Computed values

With r²SCAN, we obtain for SrGe2B2O8(100) surface (space group Pnma) a specific surface energy of 0.60 J m-2.
Calculations on LiCu6O8 (space group Fm-3m) with r²SCAN yield a D_calc of 4.80 g/cm3, an energy relative to competing phases of 60 meV/atom, an atomization energy per atom of 3.98 eV atom⁻¹ and a density of states at the Fermi energy of 0.23 per eV per atom.
With r²SCAN, we obtain for LuNiSi2 (space group Cmcm) an incompressibility of 138 GPa.
With r²SCAN, we obtain for the (111) surface of L12 Fe3Pt (space group Pm-3m) a work function of 4.87 eV.
With r²SCAN+rVV10, we obtain for the (110) surface plane of Y2O2(CO3) (space group Cmcm) a semilocal ionization energy of 6.84 eV and a semi-local DFT electron affinity (EA) of 2.06 eV.
Calculations on V2O4(SeO3) (space group P2_12_12_1) with r²SCAN yield a total magnetic moment per atom of 0.00 μB per atom.
As measured, BeAl2O4 (Pnma) has a volume of 8.16 Å³/atom (diffraction). With r²SCAN, we obtain for BeAl2O4 (space group P-3m1) a volume of 8.2 Å³/atom.
Calculations on Cs3Sr2Ta3O10 (space group P2_1/m) with r²SCAN+rVV10 yield a total magnetic moment per atom of 0.00 μB per atom.